First-principles data

Formula & Symmetry & measured & Functional & Remark & Highest-frequency Γ mode without LO–TO splitting [cm^-1] \\
\hline
Mn3Rb2S4 & Ibam & - & r2SCAN+rVV10 & without LO-TO splitting & 331 \\
AgYCa2Se4 & P2/m & - & r2SCAN+rVV10 & without LO-TO splitting & 252 \\
ZrBaO3 & Imma & ZrBaO3 (cubic perovskite, Pm-3m): highest zone-centre phonon = 520 cm⁻¹ (ceramic, IR spectroscopy) & r2SCAN & without LO-TO splitting & 799 \\
Cr2P4O13 & P21/c & - & r2SCAN+U & without LO-TO splitting & 1329 \\
Li3AlMo2O14As2 & P-1 & - & r2SCAN & without LO-TO splitting & 966 \\
c-BAs & - & highest zone-centre phonon = 698 cm⁻¹ (zinc blende, single crystal, 294 K, Raman spectroscopy) & r2SCAN & without LO-TO splitting & 697 \\
CeNa8Si6O18 & R-3m & - & r2SCAN & has imaginary modes; without LO-TO splitting & 1113 \\
MnRh2Se4 & Fd-3m & - & r2SCAN & without LO-TO splitting & 255 \\
MoI3 & P6_3/mcm & - & r2SCAN+U+rVV10 & without LO-TO splitting & 209 \\
Ir2CaO6 & P-31m & - & PBEsol+U & without LO-TO splitting & 661 \\
MnV2O6 & C2/c & - & r2SCAN+U & without LO-TO splitting & 949 \\
ZrGe2F8 & C2/m & - & r2SCAN+rVV10 & has imaginary modes; without LO-TO splitting & 587 \\